Simulation summary

VNb2TaO8 (Pm)
functional: WC
computed E_gap: 0.00 eV

HfO2 (hafnium dioxide) (#154)
functional: r2SCAN meta-GGA
volume per atom: 24.3 A^3/atom
experiment: HfO2 (P21/c): volume 11.53 Å³/atom (diffraction)

B1 magnesium sulphide, -1.5% uniaxial strain along [001], other dimensions held
functional: HSEsol
computed minimum direct energy gap: 4.960 eV

Cd3Se2Te (#156)
functional: PET-MAD-S 1.6 (machine-learned potential)
volume per atom: 30.9 A^3/atom

ZrHf2C2N (#107)
functional: AM05
density of electronic states g(E) within roughly 0.2 eV on either side of the Fermi level: 0.208 states/eV per atom

B2 thallous bromide
functional: PW91
harmonic mean of the directional hole effective masses: 0.315 mₑ
experiment: hole mass 0.7 m_e (cubic, polaron)

MgCl2 (magnesium dichloride), ultrathin sheet
functional: HSE06@PBE
VBM depth below vacuum: 9.22 eV

LaB12Pb (#123), -2% biaxial strain in the (001) plane
functional: DFT (PBEsol)
length of lattice vector a: 4.077 Å
unit-cell edge length c: 8.368 Å
ρ_calc: 5.681 g cm⁻³
mean nearest-neighbour (NN) spacing: 1.842 Å
minimum first-shell coordination distance d_min of La: 3.000 Å
maximum first-shell bond length around lanthanum: 3.018 Å

TaMo3S4Se4 (P3m1), -2% biaxial strain in the (0001) plane
functional: GFN1-xTB (tight binding)
remark: doubtful: it relaxed to a cell whose proportions differ from the given one's by over 8%
volume per atom: 18.0 A^3/atom

Ta3WO8 (#65)
functional: MACE-MPA-0 (machine-learned potential)
remark: doubtful: it relaxed to a cell whose proportions differ from the given one's by over 8%
shear modulus (VRH average): 48.91 GPa
Young's modulus E in the Hill approximation: 136.3 GPa

Ta5Ge3 (#140), +3.6% biaxial strain in the (001) plane, other dimensions held
functional: DFT (PBE)
density of electronic states g(E) within roughly 0.4 eV on either side of the Fermi level: 0.411 states/eV per atom

ordered Hf0.5Zr0.5SiO4 (#119), +3% biaxial strain in the (001) plane, other dimensions held
functional: MACE-MPA-0 (machine-learned potential)
strain energy Es: 23.55 meV atom⁻¹
average of the two in-plane principal stresses (tension taken as positive): 10.17 GPa

ordered Sn0.1Si0.4Ge0.5 (#44)
functional: vdW-DF-cx
remark: doubtful
electron band mass: 0.27 mₑ

CuCoTi2 (#123), -2% uniaxial strain along [100]
functional: DFT (PBEsol)
computed E_gap: 0.00 eV

AlCdS2F (#123)
functional: PET-MAD-S 1.6 (machine-learned potential)
volume per atom: 16.2 A^3/atom

Ta5ZrC6 (#10), -3% biaxial strain in the (001) plane
functional: PET-OMAD-S (machine-learned potential)
volume per atom: 10.8 A^3/atom

PbSe (lead(II) selenide), ultrathin sheet
functional: PW91
lowest optical phonon frequency at Γ (imaginary shown as negative): 36.38 cm-1

ordered Ge0.1Si0.9 (#82)
functional: GFN1-xTB (tight binding)
elastic stiffness c13: 60.02 GPa
elastic stiffness c33: 126.7 GPa
elastic stiffness c44: 56.02 GPa
Poisson's ratio νH in the Hill approximation: 0.267
Vickers hardness predicted by an empirical model: 6.864 GPa
polycrystalline P-wave velocity: 7.667 km s⁻¹

LiCl (lithium chloride) (#139)
functional: rev-vdW-DF2
volume per atom: 20.1 A^3/atom
experiment: LiCl (Fm-3m): volume 17.00 Å³/atom (diffraction)

ordered Ga0.5Al1.5Se3 (#148)
functional: SevenNet-l3i5 (machine-learned potential)
remark: without LO-TO splitting
highest phonon wavenumber at q = 0 (without LO–TO splitting): 326 cm-1

BiAsSe2Te (#160), on the lattice of BiSbSe2Te
functional: HSE06 hybrid DFT
computed minimum direct energy gap: 0.838 eV

NbTaCN (#156)
functional: DFT (PBEsol)
density of electronic states g(E) within roughly 0.2 eV on either side of the Fermi level: 0.406 states/eV per atom
avg. Fermi velocity vF: 4.562 10⁵ m/s

CsAsBr4 (Cmmm)
functional: r2SCAN meta-GGA
ρ_calc: 3.585 g cm⁻³
mean nearest-neighbour (NN) spacing: 2.790 Å
length of lattice vector a: 10.88 Å
b: 10.98 Å
unit-cell edge length c: 4.091 Å
mean radius of the first coordination shell around the bromine site: 2.684 Å

BiFe2AlO6 (R3), -3% biaxial strain in the (0001) plane
functional: MACE-MPA-0 (machine-learned potential)
volume per atom: 11.2 A^3/atom

ordered In0.5Ga0.25Al0.25N (#82), +4.5% shear strain between [100] and [001]
functional: GFN1-xTB (tight binding)
strain energy Es: 4.630 meV atom⁻¹
σ_shear: 2.257 GPa

Al7Pt (#166)
functional: EAM (force field)
remark: doubtful: it relaxed to a cell whose proportions differ from the given one's by over 8%
lowest optical phonon frequency at Γ (imaginary shown as negative): 40.88 cm-1

NiPtGeSi (Pmn21)
functional: DFT (PBEsol)
volume per atom: 14.1 A^3/atom

ordered Sr0.5Ca0.5NbO3 (#123)
functional: DFT (PBE)
elastic stiffness c33: 351.7 GPa
elastic stiffness c44: 47.23 GPa
Poisson's ratio νH in the Hill approximation: 0.316
polycrystalline P-wave velocity: 7.301 km s⁻¹
polycrystalline transverse sound velocity: 3.784 km s⁻¹
elastic-constant Debye temperature TD: 533.5 K

WSeTe (#187)
functional: r2SCAN+rVV10
remark: doubtful: it includes the strain energy of another functional's geometry
E_f: -0.30 eV per atom

alpha-PbO2-type SnO2 (Pbcn)
functional: PET-OMat-S (machine-learned potential)
compression modulus: 167 GPa
experiment: bulk modulus 208 GPa (powder, X-ray diffraction in a diamond anvil cell)

Zr3SrBa2O9 (#38)
functional: SevenNet-l3i5 (machine-learned potential)
compression modulus: 145 GPa

Sn4KP3O12 (#161), -2.4% biaxial strain in the (0001) plane
functional: DFT (PBE)
electron band mass: 1.50 mₑ